We ran WC on NbMoAs2 [C2] (3 + 3 superlattice) (remark: doubtful: it includes the strain energy of another functional's geometry) and found that its E_form is -0.45 eV/atom. We ran SevenNet-0 (machine-learned potential) on Ga4Se4TeS [Pmm2] (2 + 2 superlattice) and found that its E_form is -0.57 eV/atom. When TiMoS2TeSe [P3m1] (1 + 1 superlattice) is calculated with r²SCAN+rVV10, the E_form is -0.97 eV/atom. When ScNi [Pm-3m] is calculated with DFT (PBEsol), the E_form is -0.50 eV/atom. Experiment gives it a formation enthalpy of -89.3 kJ/mol (give or take 0.024, by direct synthesis calorimetry).